[vdW-DF-cx] orthorhombic ScNbSi [Fmmm], shear strain of +2.25% between the [001] and [010] directions: calculated bandgap energy = 0.0 eV
[PBEsol] MgFeClBr3, sheet, +2% uniaxial strain in its plane, at right angles to a shortest lattice vector: calculated bandgap energy = 0.0 eV
[RPBE] TiTaSi4 [F222], at 16 GPa: calculated bandgap energy = 0.0 eV
[PBE0] trigonal Y2InAlN4 [P3m1]: calculated bandgap energy = 2.8 eV
[r2SCAN0] tetragonal YBiV2O8 [I-4]: calculated bandgap energy = 4.6 eV [experimental value: Bi0.5Y0.5VO4 (alloy, I41/amd): band gap = 2.7 eV (diffuse reflectance onset)]
[PBEsol] tetragonal In2AlSb3 [I-4m2], biaxially strained by +1% in the (001) plane: calculated bandgap energy = 0.2 eV
[PBE] orthorhombic Nb3Mo3PtAl [Pmm2], biaxially strained by -0.75% in the (100) plane: calculated bandgap energy = 0.0 eV
[PBE] tetragonal Al2TaRu3 [P4/mmm]: calculated bandgap energy = 0.0 eV
[PBE] ScVB4 [Pmmm]: calculated bandgap energy = 0.0 eV
[HSE06@PBE] hexagonal Ga2SeS [P-6m2]: calculated bandgap energy = 2.0 eV
[r2SCAN] rhombohedral InB3Sb4 [R3m]: calculated bandgap energy = 0.0 eV
[HSE03] cubic double perovskite Ba2ScTaO6: calculated bandgap energy = 4.4 eV [experimental value: band gap = 4.66 eV (powder, diffuse reflectance)]
[GW (G0W0@PBE)] HfSSe [R3m]: calculated bandgap energy = 0.8 eV
[GW (G0W0@PBE)] Mg3STe2 [P3m1]: calculated bandgap energy = 2.9 eV
[HSE06@PBE] cubic NaBaZrBiO6 [F-43m]: calculated bandgap energy = 2.9 eV
[PBEsol] Mg2ZrTiO6 [P4/mmm], at 5 GPa, started as Cmmm: calculated bandgap energy = 1.1 eV
[r2SCAN] trigonal PbSi3C3Sn [P3m1], biaxially strained by +0.8% in the (0001) plane: calculated bandgap energy = 0.0 eV
[PBEsol] orthorhombic LiAgH2O2 [Pma2]: calculated bandgap energy = 1.6 eV
[LDA] cubic AlMoCo4 [F-43m]: calculated bandgap energy = 0.0 eV
[r2SCAN] rhombohedral LaNi2Si [R-3m], shear strain of +1.12% between the [0001] and [11-20] directions: calculated bandgap energy = 0.0 eV
[rVV10] Au2CuSn3 [P63/mcm]: calculated bandgap energy = 0.0 eV
[LDA] monoclinic PbSi7C5Ge3 [Pm]: calculated bandgap energy = 0.0 eV
[PBEsol] orthorhombic LaScO3 [Pnma], biaxially strained by -2% in the (001) plane: calculated bandgap energy = 3.9 eV [experimental value: unstrained LaScO3 (Pnma): band gap = 6.0 eV (onset of optical conductivity)]
[PBE0@PBE] tetragonal GeSi5N8 [I-4], at 4 gigapascals: calculated bandgap energy = 6.0 eV